Computed values

DFT (PBE) run on rhombohedral NaGd3F10 (R3m) finished: largest local moment = 6.82 μ_B, magnetisation μ0M = 1.29 T, energy of the lowest non-ferromagnetic order relative to the ferromagnetic state = 0.0 meV per magnetic atom
DFT (PBE) run on triclinic CuBrCl5 (P-1) finished: crystallographic density Dx = 2.05 g/cm3, energy above the lowest-energy combination of other phases = 25 meV atom⁻¹, cohesive energy = 1.96 eV per atom
r2SCAN+rVV10 run on Sb2O3 (Iba2) finished: computed Eg = 2.38 eV; vs experiment: Sb2O3 (phase not stated): band gap 4.2 eV
derived from a Pourbaix diagram (r2SCAN, with tabulated energies of ions and oxides) run on HgMo6S8 Chevrel phase finished: highest energy above the Pourbaix hull per Mo atom at pH 0 for potentials from −0.2 to 0.2 V = 0.61 eV
PBE0 run on tetragonal ordered Rb0.5K0.5F2 (P4/nbm) finished: computed Eg (direct) = 5.30 eV, crystallographic density Dx = 3.02 g/cm3, energy above the lowest-energy combination of other phases = 54 meV atom⁻¹
r2SCAN meta-GGA run on tetragonal NaYW2O8 (I-4) finished: crystallographic density Dx = 6.66 g/cm3, energy above the lowest-energy combination of other phases = -25 meV atom⁻¹, cohesive energy = 6.40 eV per atom
DFT (PBE) run on tetragonal potassium aluminium tetrafluoride (P4/mbm) finished: V/N = 13.8 A^3/atom; vs experiment: volume 13.05 Å³/atom (diffraction)
r2SCAN meta-GGA run on LiTbAl6 (Fm-3m) finished: crystallographic density Dx = 3.78 g/cm3, energy above the lowest-energy combination of other phases = 76 meV atom⁻¹, Fermi-level density of states = 0.32 per eV per atom
r2SCAN meta-GGA run on monoclinic CoFeMo2N4 (P21/m) finished: ΔHf = -0.38 eV per atom
r2SCAN meta-GGA run on rhombohedral UTa3WC5 (R3m) finished: V/N = 11.6 A^3/atom
r2SCAN+rVV10 run on NaSrBi6 (Fm-3m) finished: bulk modulus B0 = 47 GPa
DFT (PBEsol) run on tetragonal CoMnSe2 (I-42d) finished: ΔHf = -0.13 eV per atom